Calculated properties

TiSi2O6 [C2] | r2SCAN | volume 14.3 Å³/atom
AuTe2I [Pmma] | LAK | volume 34.4 Å³/atom [experiment: volume = 30.24 Å³/atom (diffraction)]
zinc-blende SiGe [F-43m] | optB88-vdW | volume 22.2 Å³/atom
Mn2AuZn [P4/mmm] | PBEsol | volume 14.3 Å³/atom
HfMoSi [Pnma], +1.5% biaxial strain in the (001) plane | PBEsol | volume 16.5 Å³/atom
rutile titania | PET-OMAD-S (machine-learned potential) | volume 10.3 Å³/atom [experiment: volume = 10.41 Å³/atom (diffraction)]
CuAlCl4 [P2/m] | PBE+D4 | volume 20.8 Å³/atom [experiment: CuAlCl4 (Pna21): volume = 25.06 Å³/atom (293 K, diffraction)]
lanthanum trifluoride (LaF3) [Pm-3m] | AM05 | volume 25.4 Å³/atom [experiment: LaF3 (P-3c1): volume = 13.69 Å³/atom (diffraction)]
ordered ZnS0.25Se0.25Te0.5 [P-42m] | PBEsol | volume 24.2 Å³/atom
NbSeTe [P-6m2], P-6m2 order with 5% unlike pairs | PBE+D3(BJ) | volume 23.3 Å³/atom
cadmium antimonide (CdSb) [Pbca] | PBE | volume 30.3 Å³/atom [experiment: volume = 28.46 Å³/atom (diffraction)]
GeSnSeTe [P4/mmm] | PBE | volume 27.6 Å³/atom